| formula | symmetry | case | functional | remark | result | experiment |
|---|---|---|---|---|---|---|
| ScNb3C2P2 | P3m1 | uniaxial strain ε = -0.5% along [1-100] | DFT (r2SCAN) | - | ⟨ε⊥⟩ 0.126 % | - |
| GaAlPAs | P3m1 | ε_biax = +1.5% in the (0001) plane | DD-PBE0 | - | computed band-gap energy 1.5 eV | - |
| Cu4In4Se7S | Imm2 | - | DFT (r2SCAN) | - | unit-cell edge length a 8.191 Å; unit-cell parameter b 8.203 Å; c 11.50 Å; crystal density 5.582 g/cm3; mean nearest-neighbour distance 2.431 Å | - |
| Ru2NiGeSi2 | P4/mmm | - | optB86b-vdW | - | lowest Γ-point phonon frequency excluding acoustic modes (imaginary reported as negative) 97.52 1/cm | - |
| Zr3TaNb8 | R3m | -0.5% biaxial strain in the (10-10) plane | DFT (PBEsol) | - | D(E) averaged from about 0.4 eV below to about 0.4 eV above EF 1.412 states/eV per atom; E_strained − E_unstrained 0.492 meV/atom; half-trace of the in-plane stress tensor (compression negative) -0.864 GPa | - |
| BiScCl6 | R-3 | - | hybrid DFT (HSE06) | - | computed band-gap energy 4.1 eV | - |
| SnMo3SSe7 | Pm | lattice parameters set to VMo3SSe7 values | r²SCAN+D3(BJ) | - | mean nearest-neighbour distance 2.500 Å; mean bond length between the Sn site and its 6 nearest neighbours 2.643 Å | - |
| V4Fe4Zn3Cu | I4mm | - | DFT (r2SCAN) | doubtful | E_form 0.0 eV atom⁻¹ | - |
| As2SSe2 | R-3m | at 8 GPa | HSE06+D3(BJ) | - | computed lowest direct bandgap 0.196 eV | - |
| Ti8Ir | I4/mmm | - | DFT (r2SCAN) | - | E_form -0.2 eV atom⁻¹ | - |
| gray Se | - | applied [11-20]–[0001] shear of +3% | SCAN+rVV10 | doubtful: it relaxed to a cell whose proportions differ from the given one's by over 8% | mh* (harmonic average over directions) 0.339 m₀; median of the energy distribution of optical transitions 3.406 eV; E_strained − E_unstrained 1.737 meV/atom; shearing stress 0.674 GPa | unstrained Se (trigonal, P3121): hole mass 1.4 m_e (density-of-states) |
| Nb2WMo | Fm-3m | - | LDA+SOC | - | D(E) averaged from about 0.2 eV below to about 0.2 eV above EF 0.569 states/eV per atom; Fermi-surface average of vF 8.153 10⁵ m/s | - |
| TiO2(B) | C2/m | - | hybrid DFT (HSE06) | - | unit-cell edge length a 12.16 Å; unit-cell parameter b 3.725 Å; c 6.537 Å; crystal density 3.746 g/cm3; mean nearest-neighbour distance 1.845 Å; β (conventional cell) 107.0 deg | a = 12.179, b = 3.741, c = 6.525 Å (powder, diffraction, on the paper's own axes), density 3.73 g/cm³ (TiO2(B), monoclinic) |
| Ca4MgCdP2As2 | Cm | ε_biax = +1% in the (001) plane | DFT (PBEsol) | - | mh* (harmonic average over directions) 0.346 m₀; E_strained − E_unstrained 1.445 meV/atom; half-trace of the in-plane stress tensor (compression negative) 1.018 GPa | - |
| Ba2FeF6 | I4/mmm | - | DFT (PBEsol) | - | volume 15 Å3/atom | - |
| L12 TiPd3 | Pm-3m | ε_biax = +1.2% in the (111) plane | DFT-LDA | without LO-TO splitting | ω_max(Γ) 224 1/cm | - |